| Compound | Symmetry | Case | Theory | Result | experiment |
|---|---|---|---|---|---|
| TiSe | P6_3/mmc, No. 194 | - | PBEsol | volume per atom 16.5 Å³/atom | volume = 17.06 Å³/atom (diffraction) |
| Al5P3As2(11-20) surface | R3m, No. 160 | 5.9 Å thick layer | LDA | CBM depth below vacuum 5.20 eV | - |